First-principles data

Calculations on zinc blende CdSe (#216) with PET-OMAD-S (machine-learned potential) yield an energy of formation of -0.57 eV/atom. Measurements on CdSe (P63mc) find a formation enthalpy of -140 kJ/mol (298 K, thermochemical tables).
Calculations on rhombohedral LaOF with MS2 (remark: doubtful: it includes the strain energy of another functional's geometry) yield an energy of formation of -3.99 eV/atom. Experimentally, it has a formation enthalpy of -4.184 eV/atom (powder, 298 K, oxide melt drop solution calorimetry).
Calculations on orthorhombic RuW2MoC4 (#25) with DFT-r2SCAN yield an energy of formation of -0.03 eV/atom.
With PET-OMat-S (machine-learned potential), we obtain for Sb2Al2P3As (P3m1) an energy of formation of -0.07 eV/atom.
Calculations on trigonal ZnSiN2 (#156) with PBE+D3(BJ) yield an energy of formation of -0.58 eV/atom.
Calculations on tetragonal TiAlN2 (#115) with optB88-vdW (remark: doubtful: it includes the strain energy of another functional's geometry) yield an energy of formation of -1.42 eV/atom.
With DFT-r2SCAN, we obtain for MoSiC2 (P63mc) an energy of formation of 0.22 eV/atom.
Calculations on AgHgS (Cmcm) with DFT (LDA) (remark: doubtful: it includes the strain energy of another functional's geometry) yield an energy of formation of 0.10 eV/atom.